Computed values

[HSE12s] pilsenite (Bi₄Te₃): cell volume per atom = 35.2 Å^3/atom [measured: volume = 34.22 Å³/atom (diffraction)]
[r²SCAN] Ca₂MnSbO₆ (space group C2/m), sheared by +2.4% between the [001] and [010] axes (remark: not the ground state): harmonic mean of the directional hole effective masses = 1.413 m_e, highest spin moment of any atom = 3.416 μB, strain energy per atom = 1.749 meV/atom, tangential stress = 1.976 GPa
[HSE12s] NbTa₅Mo₆ (space group Immm), at 9 GPa: calculated band gap Eg = 0.00 eV
[HSE06+BSE] wolframite-type MgWO₄: lowest direct exciton binding energy = 1.114 eV, photon energy of the first optically allowed exciton resonance = 4.024 eV, n(589 nm) with excitonic effects = 2.194 [measured: refractive index = 2.167 (at 1064 nm, greatest principal value, prisms)]
[LDA] Ge₂Si₁₁C (space group Imm2), with the lattice vectors of Sn₂Si₁₁C: DOS within ~0.4 eV of EF = 0.065 states/eV per atom
[HSE06] Ba3HfZr2P6 (space group C2/m): DOS within ~0.4 eV of EF = 0.104 states/eV per atom
[r²SCAN] TiIn₂AlO₆ (space group R3), (0001)-plane biaxial strain: +1%: total magnetic moment per atom = 0.09 μB/atom
[r²SCAN] Sr₃PtIn₃Sn₂ (space group P-62m), +1% strain along the [0001] axis, no transverse cell relaxation: nearest-neighbor distance averaged over all atoms = 3.067 Å, shortest Pt–X distance (X in the first shell) = 2.986 Å, distance from platinum to the furthest atom in its first coordination sphere = 3.155 Å
[PBEsol+DMFT] PdAl2F8 (space group C2/m): maximum PM-phase persistent d-shell moment = 1.879 μB, maximum equal-time d-shell moment = 1.908 μB
[N12] Hf₃Si₂ (space group P4/mbm): formation enthalpy = -1.03 eV per atom
[r²SCAN] Fe3Au5 (space group P2/m) (remark: not the ground state): calculated band gap Eg = 0.00 eV
[SevenNet-0 (machine-learned potential)] CoCu₄Al₂ (space group R-3m): B0 = 120 GPa
[LDA] LaMnSiN (space group P4/nmm), non-spin-polarized (remark: doubtful: it includes the strain energy of another functional's geometry): energy relative to the FM-initialized state = 62.37 meV per Mn atom
[EAM (force field)] Ti₂WAl₂ (space group C2/m), (001)-plane biaxial strain: -2.4% (remark: doubtful: it relaxed to a cell whose proportions differ from the given one's by over 8%): cell volume per atom = 17.1 Å^3/atom
[GGA-PBEsol] Ti₄Mn₃Fe (space group I4/mmm): DOS within ~0.4 eV of EF = 1.057 states/eV per atom
[SevenNet-0 (machine-learned potential)] Al₅P₂BiSb₂ (space group R3m): formation enthalpy = -0.24 eV per atom